Computed values

rock-salt PbSe in Fm-3m; LDA; ν (Hill average) 0.272; longitudinal acoustic velocity (polycrystalline average) 3.419 km/s; S-wave velocity of the polycrystalline material 1.914 km/s; θD^el 210.1 K [experiment: Poisson's ratio = 0.29 (rock salt, ultrasonic sound velocity), longitudinal speed of sound = 3200 m/s (300 K, ultrasonic pulse-echo), transverse speed of sound = 1750 m/s (300 K, ultrasonic pulse-echo), Debye temperature = 156 K (0 K)]
antifluorite Na₂Te; PBEsol; ν (Hill average) 0.263; longitudinal acoustic velocity (polycrystalline average) 3.415 km/s; S-wave velocity of the polycrystalline material 1.936 km/s; θD^el 202.3 K
villiaumite (NaF), at a pressure of 3 GPa; PBEsol; ν (Hill average) 0.260; longitudinal acoustic velocity (polycrystalline average) 6.137 km/s; S-wave velocity of the polycrystalline material 3.495 km/s; θD^el 508.7 K [experiment: NaF (Fm-3m) at ambient pressure: longitudinal speed of sound = 5.666 km/s (isotropic speed); NaF (NaCl structure, Fm-3m) at ambient pressure: Debye temperature = 492 K (from elastic constants, near 0 K); NaF (cubic, Fm-3m) at ambient pressure: Poisson's ratio = 0.24 (polycrystal, 293 K), transverse speed of sound = 3.33 km/s (single crystal, 298 K)]
K2S in Fm-3m; LDA; ν (Hill average) 0.304; longitudinal acoustic velocity (polycrystalline average) 4.379 km/s; S-wave velocity of the polycrystalline material 2.323 km/s; θD^el 246.2 K
B1 MgSe, at a pressure of 1.5 GPa; PBEsol; ν (Hill average) 0.229; longitudinal acoustic velocity (polycrystalline average) 5.561 km/s; S-wave velocity of the polycrystalline material 3.299 km/s; θD^el 402.1 K
zincblende CdTe in F-43m, No. 216; PBEsol; ν (Hill average) 0.348; longitudinal acoustic velocity (polycrystalline average) 3.230 km/s; S-wave velocity of the polycrystalline material 1.559 km/s; θD^el 160.4 K [experiment: Poisson's ratio = 0.41 (zincblende), longitudinal speed of sound = 3.35 km/s (zincblende), transverse speed of sound = 1.7 km/s (zincblende, 300 K), Debye temperature = 162 K]
ordered Ga₀.₅In₀.₅Sb in C222, No. 21; PBEsol; ν (Hill average) 0.369; longitudinal acoustic velocity (polycrystalline average) 3.334 km/s; S-wave velocity of the polycrystalline material 1.521 km/s; θD^el 175.0 K
half-Heusler SnNiTi; PET-OMAD-S (machine-learned potential); ν (Hill average) 0.268; longitudinal acoustic velocity (polycrystalline average) 5.412 km/s; S-wave velocity of the polycrystalline material 3.048 km/s; θD^el 393.7 K [experiment: Poisson's ratio = 0.271 (half-Heusler, polycrystal, RUS), Debye temperature = 417 K (calorimetric, low-temperature specific heat)]
antifluorite Rb2Se in Fm-3m; PBEsol; ν (Hill average) 0.302; longitudinal acoustic velocity (polycrystalline average) 2.740 km/s; S-wave velocity of the polycrystalline material 1.458 km/s; θD^el 139.7 K
c-BAs, at a pressure of 4 GPa; PBEsol; ν (Hill average) 0.165; longitudinal acoustic velocity (polycrystalline average) 7.870 km/s; S-wave velocity of the polycrystalline material 4.986 km/s; θD^el 691.0 K [experiment: BAs (cubic, F-43m) at ambient pressure: Poisson's ratio = 0.22; BAs (zincblende, F-43m) at ambient pressure: Debye temperature = 800 K]
rock-salt BaTe in Fm-3m, +2% biaxial strain in the (001) plane; PBEsol; ν (Hill average) 0.244; longitudinal acoustic velocity (polycrystalline average) 3.141 km/s; S-wave velocity of the polycrystalline material 1.828 km/s; θD^el 171.8 K
AlBN₂ in P-4m2, No. 115, (110) plane strained biaxially by -1%; PBEsol; ν (Hill average) 0.234; longitudinal acoustic velocity (polycrystalline average) 12.31 km/s; S-wave velocity of the polycrystalline material 7.253 km/s; θD^el 1198 K
W in Im-3m; PET-OMAD-S (machine-learned potential); ν (Hill average) 0.322; longitudinal acoustic velocity (polycrystalline average) 4.829 km/s; S-wave velocity of the polycrystalline material 2.473 km/s; θD^el 329.4 K [experiment: Poisson's ratio = 0.288 (bcc alpha-W, surface Brillouin spectroscopy), longitudinal speed of sound = 5.41 km/s (bulk (plate) velocity, drawn), transverse speed of sound = 2887 m/s, or 2.887 km/s (293 K, annealed), Debye temperature = 310 K (3-layer polytype, calorimetric, Debye curve fitted where Cm = half of 3R)]
antifluorite Rb2Te in Fm-3m; PBEsol; ν (Hill average) 0.306; longitudinal acoustic velocity (polycrystalline average) 2.479 km/s; S-wave velocity of the polycrystalline material 1.311 km/s; θD^el 118.4 K
Ca₃GeAs in Pm-3m, No. 221; PBEsol; ν (Hill average) 0.258; longitudinal acoustic velocity (polycrystalline average) 4.708 km/s; S-wave velocity of the polycrystalline material 2.691 km/s; θD^el 280.6 K
TaKO₃ in Pm-3m, No. 221; PBEsol; ν (Hill average) 0.239; longitudinal acoustic velocity (polycrystalline average) 7.325 km/s; S-wave velocity of the polycrystalline material 4.290 km/s; θD^el 606.9 K [experiment: Poisson's ratio = 0.27, Debye temperature = 311 K (single crystal)]
B2 AlRu; PBEsol; ν (Hill average) 0.276; longitudinal acoustic velocity (polycrystalline average) 6.829 km/s; S-wave velocity of the polycrystalline material 3.797 km/s; θD^el 533.0 K [experiment: Poisson's ratio = 0.28 (polycrystal, experimental column of Table 8)]
rock-salt BaS in Fm-3m; PBE; ν (Hill average) 0.256; longitudinal acoustic velocity (polycrystalline average) 4.206 km/s; S-wave velocity of the polycrystalline material 2.410 km/s; θD^el 247.7 K
half-Heusler LuPtSb in F-43m; PET-OMAD-S (machine-learned potential); ν (Hill average) 0.293; longitudinal acoustic velocity (polycrystalline average) 3.711 km/s; S-wave velocity of the polycrystalline material 2.009 km/s; θD^el 236.6 K
B1 ScN, at a pressure of 3 GPa; PBEsol; ν (Hill average) 0.197; longitudinal acoustic velocity (polycrystalline average) 10.14 km/s; S-wave velocity of the polycrystalline material 6.229 km/s; θD^el 919.4 K [experiment: ScN (Fm-3m) at ambient pressure: Debye temperature = 721 K]
rocksalt RbF; PBE; ν (Hill average) 0.275; longitudinal acoustic velocity (polycrystalline average) 3.411 km/s; S-wave velocity of the polycrystalline material 1.902 km/s; θD^el 219.5 K [experiment: Poisson's ratio = 0.303 (rock salt, single crystal, 300 K, Hill average from single-crystal constants, ultrasonic pulse), longitudinal speed of sound = 3.416 km/s (rock salt, 295 K, Hill average of single-crystal constants, ultrasonic pulse), transverse speed of sound = 1.828 km/s (rock salt, 295 K, Hill average of single-crystal constants, ultrasonic pulse), Debye temperature = 221 K (rocksalt, calorimetric, low-temperature limit)]
Ba in Im-3m, No. 229; PBEsol; ν (Hill average) 0.222; longitudinal acoustic velocity (polycrystalline average) 2.122 km/s; S-wave velocity of the polycrystalline material 1.269 km/s; θD^el 107.9 K [experiment: Poisson's ratio = 0.28 (bcc), longitudinal speed of sound = 2080 m/s (bcc, 293 K), transverse speed of sound = 1160 m/s (295 K), Debye temperature = 110 K (approximate value)]
β-La; PBEsol (remark: doubtful); ν (Hill average) 0.231; S-wave velocity of the polycrystalline material 1.604 km/s; θD^el 163.2 K [experiment: Poisson's ratio = 0.28 (fcc, polycrystal, derived from measured elastic moduli), Debye temperature = 139 K (β, A1); La (α, P63/mmc): transverse speed of sound = 1540 m/s, or 1.54 km/s]
GaYN₂ in P-4m2, No. 115, (110) plane strained biaxially by +0.75%; PBEsol; ν (Hill average) 0.388; longitudinal acoustic velocity (polycrystalline average) 5.789 km/s; S-wave velocity of the polycrystalline material 2.474 km/s; θD^el 341.3 K